DFT results

At the PBEsol level, BaZrTe3 [Cmmm] shows a mean atomic volume of 34.3 Å³ per atom.

According to optB88-vdW, half-Heusler HfPtGe [F-43m, No. 216] (+2.4% [001] uniaxial strain) has a mean atomic volume of 19.8 Å³ per atom.

At the r2SCAN+SOC level, RbNaHgF6 [P312] (on the lattice of CsNaHgF6) shows a near-Fermi-level density of states (DOS, window half-width ≈ 0.2 eV) of 1.233 states/eV per atom.

According to PET-MAD-S 1.6 (machine-learned potential), Y<sub>2</sub>ScPt<sub>6</sub>Pd<sub>3</sub> [C2/m, No. 12] (+0.75% isotropic strain within the (010) plane) has a mean atomic volume of 16.9 Å³ per atom.

At the PBEsol level, TiPdAu [I4mm, No. 107] shows a mean atomic volume of 15.6 Å³ per atom.

According to HISS+SOC, WPt2Cu [P4/mmm] (+1.5% biaxial strain in the (100) plane) has a mean atomic volume of 14.5 Å³ per atom.

According to MS0, CoTiNi2N [P4/mmm] has a near-Fermi-level density of states (DOS, window half-width ≈ 0.4 eV) of 0.611 states/eV per atom, a spin polarization near the Fermi level of 31.71 % and a maximum local spin moment of 1.372 μ_B.

At the PBEsol level, Hg<sub>3</sub>SeTe<sub>2</sub> [I-4m2, No. 119] (-0.75% [100] uniaxial strain) shows a lowest optical phonon frequency at Γ (imaginary shown as negative) of 17.87 cm⁻¹.

According to LDA, Cu<sub>2</sub>GaPSe<sub>4</sub> [I-42m, No. 121] has a near-Fermi-level density of states (DOS, window half-width ≈ 0.2 eV) of 0.316 states/eV per atom.

According to PET-OMAD-S (machine-learned potential), ordered CdBeS<sub>0.5</sub>Se<sub>1.5</sub> [P3m1, No. 156] has a formation enthalpy of -0.63 eV per atom.

At the rVV10 level, SnGe3S8 [C2/m] (remark: doubtful) shows a hole conductivity effective mass (directional harmonic mean) of 0.885 m_0.

At the vdW-DF3-opt1 level, Ga<sub>2</sub>CO [I-42d, No. 122] shows a CBM effective mass of 0.16 m_0.

At the PET-OMat-S (machine-learned potential) level, NiPdZn2As2 [P-4m2] shows a formation enthalpy of -0.26 eV per atom.

At the PBEsol level, LaZn<sub>3</sub> [P6<sub>3</sub>/mmc, No. 194] (keeping the LaAl<sub>3</sub> lattice) shows a near-Fermi-level density of states (DOS, window half-width ≈ 0.2 eV) of 0.873 states/eV per atom.

At the HSE06 level, Sb<sub>3</sub>AsN<sub>4</sub>O<sub>4</sub> [P1, No. 1] shows a hole conductivity effective mass (directional harmonic mean) of 2.503 m_0 and a mixing energy relative to SbNO and AsNO in the Cc structure of 0.192 meV/atom.

According to HSE06, RbAgHfF<sub>6</sub> [P312, No. 149] has a theoretical bandgap energy of 5.41 eV.

According to PBEsol, TiV<sub>2</sub> [Cmmm, No. 65] has a mean atomic volume of 14.1 Å³ per atom.

According to r2SCAN+D3(BJ)-ATM, In2O3 [R-3] (remark: without LO-TO splitting) has a top zone-centre optical mode of 617 cm⁻¹. Experimentally, In2O3 (Ia-3) has a highest zone-centre phonon of 636 cm⁻¹ (at 10 K, by Raman spectroscopy, on a single crystal).

According to r2SCAN, Li<sub>3</sub>AgBr<sub>4</sub> [I-42m, No. 121] (remark: without LO-TO splitting) has a top zone-centre optical mode of 343 cm⁻¹.

At the vdW-DF3-opt1 level, In2Se [P-3m1] shows a theoretical bandgap energy of 0.00 eV.

At the r2SCAN level, GaBP2 [P-4m2] shows a hole conductivity effective mass (directional harmonic mean) of 0.244 m_0.

According to SevenNet-0 (machine-learned potential), Ga3AlAsSb3 [Pmm2] (+1.2% biaxial strain in the (100) plane) (remark: without LO-TO splitting) has a top zone-centre optical mode of 291 cm⁻¹.

At the r2SCAN level, ordered BaCa<sub>2</sub>PSb<sub>0.5</sub>As<sub>0.5</sub> [I4mm, No. 107] shows a theoretical bandgap energy of 2.03 eV.

At the PBEsol level, InCu<sub>2</sub>Sn<sub>4</sub> [R-3m, No. 166] (-1% isotropic strain within the (11-20) plane) shows a near-Fermi-level density of states (DOS, window half-width ≈ 0.2 eV) of 0.376 states/eV per atom, an energy relative to the unstrained structure of 1.094 meV/atom and an average in-plane stress (tensile positive) of -0.804 GPa.